Computed values

rhombohedral In$_{4}$Te$_{2}$SeS in R3m, Bi on the Te site (Bi$_{Te}$) (site 1 of 2), 1/8 substitution / rVV10 (remark: doubtful) / net spin moment of the cell 0.485 μB / largest spin moment on one atom 0.137 μB
IrPTe in Pca21, (010) surface, 12.1 Å film / HSE06 / mean distance to the nearest neighbour 2.388 Å / distance between the film's outermost nuclei 10.60 Å / shortest distance between two atoms 2.268 Å
monoclinic MgCdZnTe$_{3}$ in Cm, (010) slab, film 6.7 angstroms in thickness / PET-OMat-S (machine-learned potential) / surface energy 0.26 J/m²
TiMnSb in Pnma, (010) surface, 5.7 Å film / MACE-MPA-0 (machine-learned potential) / surface energy 1.30 J/m²
orthorhombic Ca$_{2}$GeP$_{2}$ in Cmc2$_{1}$ / HSE06 / calculated smallest direct gap 1.108 eV / hole mass (harmonic mean over directions) 0.276 m_e
monoclinic La$_{3}$Ru$_{2}$Zn$_{9}$ in C2/m, Y on the La site (Y$_{La}$) (17-fold site), 1/6 substitution / PBEsol / substitution energy -0.14 eV
tetragonal Hf$_{3}$ZrFe$_{4}$ in P4/mmm, Os on the Fe site (Os$_{Fe}$) (next to 4 Hf and 4 Zr), 1/16 substitution / r2SCAN / density of states within about 0.4 eV of the Fermi level 0.499 states/eV per atom
orthorhombic Sc$_{6}$Au$_{5}$Ag in Cmmm, (010) slab, film 7.2 angstroms in thickness / SevenNet-0 (machine-learned potential) / surface energy 0.78 J/m²
Ca3SiO5 in P63mc, Ge substituting for Si, 1 in 4 / HSE06 / calculated widest gap near the Fermi level 4.173 eV / calculated gap between filled and empty levels 4.173 eV
tetragonal Zr$_{3}$Al$_{2}$ in P4$_{2}$/mnm / r2SCAN / formation energy -0.45 eV per atom; vs measured: formation enthalpy -245 kJ/mol, or -0.5079 eV/atom (tetragonal Al2Zr3 type (tP20), 298 K, solution calorimetry in liquid Al)
triclinic Zr$_{5}$S$_{2}$Se$_{8}$ in P-1, As on the S site (As$_{S}$), 1/4 substitution / BEEF-vdW (remark: doubtful: it includes the strain energy of another functional's geometry) / substitution energy 2.45 eV
trigonal Ca$_{2}$TeCl$_{2}$ in P-3m1, Sb on the Te site (Sb$_{Te}$), 1/6 substitution / r2SCAN (remark: doubtful: the cells may differ in a second way, such as a distortion that only some of them made, so their differences needn't come from the stated change) / lattice constant a 4.326 Å / lattice constant c 9.086 Å / change in volume per atom 4.327 %